DFT results

HSE06+D3 gives Mg2Al2Se5 (magnesium aluminum selenide) (P-3m1) (strained +3% in shear between [1-100] and [0001]) a computed band gap of 2.20 eV.
B3PW91 gives CsPo (Pbam) a computed band gap of 1.81 eV.
revTPSS predicts that ZrGe5P8 (I-4) has a computed band gap of 0.00 eV.
PBE0 gives the Rb-Pb-Bi compound RbPbBi (P63mc) (+1% (11-20) biaxial strain) a computed band gap of 0.96 eV.
B1WC gives TlNbOBr4 (C2) a computed band gap of 1.92 eV.
DD-RSH-CAM gives CS2 (P42/mnm) a computed band gap of 5.13 eV.
Measurements on unstrained NaCl (Fm-3m) find a band gap of 8.5 eV. DFT-PBEsol gives NaCl (sodium chloride) (R3m) (+1.5% (11-20) biaxial strain) a computed band gap of 4.80 eV.
DFT-PBEsol gives CaSnC2O6 (R-3) a computed band gap of 3.46 eV.
DFT-HSE06 gives Ba2ZnSeO6 (Fm-3m) a computed band gap of 1.46 eV.
DFT-r2SCAN predicts that a sheet of Sb2S3 has a computed band gap of 1.60 eV.
LDA (VWN) gives TaIr3Al2 (P4/mmm) (at 5 GPa) a computed band gap of 0.00 eV.
PBEsol+D3(BJ) predicts that CBrN (P4/nmm) (under 0.5 GPa) has a computed band gap of 4.69 eV.
DFT-HSE06 predicts that Al2B3As3Sb2 (Imm2) (remark: doubtful) has a computed band gap of 0.22 eV.
DFT-HSE06 gives BaCaAl4O8 (Pm) (-2.25% biaxial strain in the (100) plane) a computed band gap of 6.18 eV.
As measured, Sc0.20Al0.80N (wurtzite, P63mc) has a band gap of 5.4 eV (film, optical absorption). DFT-HSE06 gives ScAl4N5 (scandium aluminum nitride) (Imm2) a computed band gap of 4.00 eV.
OFR2 gives NpBr4 (neptunium bromide) (I41/amd) a computed band gap of 0.17 eV.
GW (G0W0@HSE06) predicts that BaCaSnO4 (Cmc21) (on the lattice of BaSrSnO4) has a computed band gap of 4.74 eV.
DFT-HSE06 gives NpCuSbO (P4/nmm) (strained +1.8% in shear between [110] and [001]) a computed band gap of 0.00 eV.
DFT-HSE06 predicts that Y3ScO6 (yttrium scandium oxide) (R-3) (+4.5% strain along the [0001] axis, no transverse cell relaxation) has a computed band gap of 5.89 eV.
DFT-r2SCAN gives Cu2CoCl4 (copper cobalt chloride) (I-42m) (remark: doubtful: two programs disagree under PBEsol) a computed band gap of 1.10 eV.
DFT-HSE06 gives the Hf-Ta-V-Cr compound Hf2TaVCr8 (P-4m2) a computed band gap of 0.00 eV.
GW (G0W0@HSE06) gives C6H12S2 (P-1) a computed band gap of 5.32 eV.
DFT-HSE06 predicts that Sr10N4SeS3 (P1) (-3% biaxial strain in the (010) plane, other dimensions held) has a computed band gap of 1.71 eV.
DFT-PBEsol predicts that VP4 (C2/c) (+1.5% biaxial strain in the (100) plane) has a computed band gap of 0.00 eV.
DFT-HSE06 predicts that the Sc-Ni-Ag compound Sc3Ni2Ag (P4/mmm) has a computed band gap of 0.00 eV.
Experiment gives unstrained Li3PO4 (γ, Pnma) a band gap of 8.0 eV (single crystal). DFT-PBEsol predicts that beta-Li3PO4 (-3% strain along the [100] axis, no transverse cell relaxation) has a computed band gap of 6.12 eV.
GW (G0W0@r²SCAN) gives MgGaAlSe2TeS (P1) a computed band gap of 3.34 eV.
SOGGA11-X predicts that ZnGa2S4 (P-3m1) (at 8 GPa) has a computed band gap of 3.60 eV.
DFT-HSE06 predicts that AgCdSbS4 (C2) (C2 site ordering) has a computed band gap of 1.31 eV.
DFT-HSE06 predicts that Cs4Tl4Te4SeS (P-1) (-0.75% biaxial strain in the (001) plane) has a computed band gap of 0.00 eV.
DD-PBE0 predicts that Hf2N2Se (P63/mmc) (-1.6% (0001) biaxial strain) has a computed band gap of 1.22 eV.
SCAN gives BaCa2GaO4F (I4/mcm) a computed band gap of 4.85 eV.